[DFT (PBEsol)] tetragonal BiSbO₄ (I4₁/a, tetragonal): electron effective mass = 0.74 m_e
[HSE06 hybrid DFT] tetragonal RbHI₂ (I4/mcm, tetragonal) (remark: without LO-TO splitting): highest phonon wavenumber at q = 0 (without LO–TO splitting) = 682 cm⁻¹
[MACE-MPA-0 (machine-learned potential)] Ag2B2SeTe3 (C2): lowest optical phonon frequency at Γ (imaginary shown as negative) = 28.39 cm⁻¹
[PBEsol+D3(BJ)] orthorhombic GaAl₂N₃ (Imm2, orthorhombic), at 5 GPa: mean clamped-ion dielectric constant = 4.914, isotropically averaged refractive index n(λ → ∞) = 2.217; vs experimental value: GaAl2N3 (alloy, P63mc): refractive index 2.211 (film, along c, prism coupling at 632.8 nm)
[r2SCAN meta-GGA] tetragonal TaV₃P₂ (I4mm, tetragonal): density of states N(E) averaged over approximately E_F ± 0.2 eV = 0.676 states/eV per atom
[PET-OMat-S (machine-learned potential)] NiCoGa2 (P4/mmm): lowest optical phonon frequency at Γ (imaginary shown as negative) = 132.3 cm⁻¹
[QSGW] rutile SnO2 (P42/mnm), +1.5% biaxial strain in the (100) plane: calculated direct band gap = 3.710 eV; vs experimental value: unstrained SnO2 (tetragonal, P42/mnm): band gap 3.6 eV
[MACE-MPA-0 (machine-learned potential)] Cd6HgSe3Te4 (R3m): c44 = 10.62 GPa, Poisson's ratio (Voigt–Reuss–Hill average) = 0.342, isotropic aggregate V_P = 3.062 km/s, polycrystalline shear wave velocity = 1.501 km/s, Θ_D (elastic) = 154.9 K
[r2SCAN+D3(BJ)] tetragonal HfV₂N (P4/nmm, tetragonal), on the lattice of HfTa2N (remark: doubtful): net magnetization = 0.25 μ_B/atom
[DFT (PBEsol)] K4ZnSb2 (R-3m), -1% biaxial strain in the (10-10) plane: E(ε) − E(0) = 0.837 meV atom⁻¹, mean in-plane normal stress in the tension-positive convention = -0.327 GPa
[HISS] triclinic ordered AuIn₀.₅Al₀.₅SSe (P1, triclinic): calculated direct band gap = 3.154 eV, Hill shear modulus = 15.08 GPa, E_Hill = 38.03 GPa, Poisson's ratio (Voigt–Reuss–Hill average) = 0.261, isotropic aggregate V_P = 2.691 km/s, polycrystalline shear wave velocity = 1.530 km/s
[MACE-MPA-0 (machine-learned potential)] In3Ga5P2As6 (R3m), at 2 GPa: mean atomic volume = 24.4 A^3/atom
[r2SCAN meta-GGA] rhombohedral LaGaO₃: lowest optical phonon frequency at Γ (imaginary shown as negative) = 35.90 cm⁻¹, direction-averaged lattice contribution to the thermal conductivity at 300 K = 3.530 W m⁻¹ K⁻¹, κ_L perpendicular to c at 300 K = 3.241 W m⁻¹ K⁻¹, lattice thermal conductivity in the c direction at 300 K = 4.107 W m⁻¹ K⁻¹, mean κ_lat of the monoisotopic crystal at T = 300 K = 3.537 W m⁻¹ K⁻¹
[MACE-MPA-0 (machine-learned potential)] Ga3AlAsSb3 (Cm): Θ_D (elastic) = 251.5 K
[HSE06 hybrid DFT] TiCuB (Cmcm): density of states N(E) averaged over approximately E_F ± 0.2 eV = 0.261 states/eV per atom
[HSE06 hybrid DFT] orthorhombic Mn₂Co₃Al (Cmmm, orthorhombic), +2.25% biaxial strain in the (100) plane: calculated band gap = 0.00 eV
[HSE06 hybrid DFT] chalcopyrite ZnSnAs₂ (I4̄2d, tetragonal), -0.5% biaxial strain in the (001) plane: relative change in the (001) interplanar spacing = 0.493 %
[r2SCAN meta-GGA] Au2Sn (Cmc21): theoretical density = 13.58 g/cm3, avg. NN distance r_NN = 2.789 Å, lattice parameter a = 3.794 Å, lattice parameter b = 10.39 Å, lattice parameter c = 6.361 Å, mean Sn-site bond distance (CN = 11) = 3.187 Å
[DD-r2SCANH] tetragonal ordered Mg₀.₂Hg₀.₄Zn₀.₄Te (I4̄m2, tetragonal): calculated band gap = 1.24 eV
[r2SCAN meta-GGA] orthorhombic Al₄BSb₅ (Imm2, orthorhombic): calculated band gap = 0.68 eV
[DFT-LDA] cubic NbPtCu₄ (F4̄3m, cubic): formation energy from the elements = -0.18 eV atom⁻¹
[PET-OMat-S (machine-learned potential)] rhombohedral BaPbTe₂ (R3̄m, rhombohedral): bulk modulus K = 32 GPa
[DFT (PBEsol)] rhombohedral ordered Hg₀.₄Zn₀.₆S (R3m, rhombohedral), +2% uniaxial strain along [11-20], other dimensions held: lowest optical phonon frequency at Γ (imaginary shown as negative) = 23.65 cm⁻¹
[DFT (PBEsol)] orthorhombic Sc₂Ni₂Si (Immm, orthorhombic), -0.75% biaxial strain in the (001) plane: calculated band gap = 0.00 eV